DFT results

| compound | space group | case | method | remark | result | measured |
|---|---|---|---|---|---|---|
| NbRhGe | F-43m | - | MS0 | - | CBM effective mass 0.22 m_e | - |
| ordered ZnTe0.75Se0.25 | Amm2 | - | PBEsol | - | lowest zone-center optical phonon frequency (negative if imaginary) 12.37 1/cm | - |
| TiRh2Ga | P4/mmm | - | PBEsol | - | bulk modulus K 212 GPa | - |
| BaCaS2 | R-3m | - | HSE06 | - | theoretical E_gap 3.1 eV | - |
| NiAs-type AlP | P63/mmc | external pressure of 8 GPa | LDA | without LO-TO splitting | highest-frequency Γ mode without LO–TO splitting 466 1/cm | - |
| TaNb2W2Mo | Cmmm | - | PBEsol | - | electron-phonon resistivity at 300 K 6 μΩ-cm | - |
| RuRhPt2 | P4/mmm | - | LDA | - | D(E) averaged from about 0.2 eV below to about 0.2 eV above EF 1.473 states/eV per atom; average vF 3.621 10⁵ m/s | - |
| NaGaH4 | F-43m | - | PBEsol+D3(BJ) | - | enthalpy of formation -0.1 eV/atom | - |
| h-BN | P63/mmc | under uniaxial strain of +1% in the [11-20] direction, other dimensions fixed | HSE06 | - | theoretical minimum direct band gap 5.907 eV | BN (hexagonal (layered), P63/mmc): smallest direct gap = 6.42 eV (film, 300 K, photocurrent excitation spectroscopy) |
| TlSe-type TlInTe2 | - | external pressure of 4.5 GPa | PBEsol | without LO-TO splitting | highest-frequency Γ mode without LO–TO splitting 194 1/cm | - |
| spinel Hf3N4 | - | - | HSE06 | - | theoretical minimum direct band gap 2.093 eV | Hf3N4 (I-43d): band gap = 2.05 eV (soft X-ray absorption and emission spectroscopy) |
| ZrNiCuIn | F-43m | - | PBEsol | - | lowest zone-center optical phonon frequency (negative if imaginary) 124.4 1/cm | - |
| WPtAg | P4/nmm | (001) in-plane biaxial strain of -2.4% | HSE06 | - | atomic volume 16 Å^3/atom | - |
| Gd5YAg4Al2 | I4/mmm | - | PBEsol | - | energy of mixing ΔE_mix (reference states: Y3Ag2Al and Gd3Ag2Al, both in space group P4/mmm) -0.147 meV atom⁻¹; Poisson's ratio (Hill) 0.321; polycrystalline longitudinal sound velocity 3.571 km/s; transverse wave speed cT in a polycrystalline solid 1.835 km/s; ΘD (elastic) 214.2 K | - |
| SC16 AlAs | - | at the lattice parameters of GaAs | HSE06 | - | theoretical minimum direct band gap 1.027 eV | unstrained AlAs (F-43m): smallest direct gap = 3.13 eV |
| In2GaP3 | I-4m2 | (001) in-plane biaxial strain of -0.75% | DD-r²SCANH | - | theoretical minimum direct band gap 1.664 eV | - |